Simulation summary

SrHfPd$_{2}$ in P4/mmm, no. 123 was studied in rVV10, where its mean atomic volume equals 22.3 A^3/atom.

Within DFT-r2SCAN, Co$_{9}$Cu$_{2}$Pd in Immm, no. 71 is found to have a mean atomic volume of 11.4 A^3/atom.

Within DFT-PBEsol, TaSiC$_{2}$ in P6$_{3}$mc, no. 186 is found to have a mean atomic volume of 12.1 A^3/atom.

BeMg$_{3}$Se$_{2}$Te$_{2}$ in Pmm2, no. 25 was studied in r²SCAN+rVV10, where its mean atomic volume equals 26.9 A^3/atom.

Within DFT-r2SCAN, GeTiO4 in P2/c is found to have a mean atomic volume of 9.7 A^3/atom.

Cr$_{2}$MoFe$_{6}$Si$_{3}$ in Immm, no. 71 was studied in DFT-PBEsol, where its mean atomic volume equals 10.9 A^3/atom.

ScTiNi4Al2 in P4/mmm was studied in DFT-PBEsol, where its mean atomic volume equals 12.9 A^3/atom.

V$_{3}$Li in Cmmm, no. 65 was studied in DFT-HSE06, where its mean atomic volume equals 13.7 A^3/atom.

Mg$_{3}$Cu$_{2}$In in P4/mmm, no. 123 ((001)-plane biaxial strain: +1.5%) was studied in HSE12, where its mean atomic volume equals 18.4 A^3/atom.

KAg$_{3}$Se$_{2}$ in P$\bar{3}$m1, no. 164 was studied in DFT-PBEsol, where its mean atomic volume equals 28.3 A^3/atom. In experiments on KAg3Se2 (C2/m), the volume is 23.98 Å³/atom (diffraction).

Within PET-MAD-S 1.6 (machine-learned potential), M-type LuTaO4 in C2/c (-1.6% biaxial strain in the (001) plane) is found to have a mean atomic volume of 11.6 A^3/atom. When unstrained LuTaO4 (P2/c) is measured, the volume is 11.92 Å³/atom (diffraction).

Cs2MgPbSe4 in I-42m was studied in DFT-HSE06, where its mean atomic volume equals 34.5 A^3/atom.

Sr$_{4}$N$_{2}$BrI in R$\bar{3}$m, no. 166 was studied in DFT-r2SCAN, where its mean atomic volume equals 25.8 A^3/atom.

MgZnAl in Cmcm, no. 63 was studied in DFT-PBEsol, where its mean atomic volume equals 17.8 A^3/atom.

Within TPSS, ScAlN$_{2}$ in R3m, no. 160 (under an applied pressure of 3 GPa) is found to have a mean atomic volume of 12.4 A^3/atom.

Within DFT-PBEsol, Cu$_{2}$Ga$_{2}$Al in P$\bar{3}$m1, no. 164 is found to have a mean atomic volume of 14.7 A^3/atom.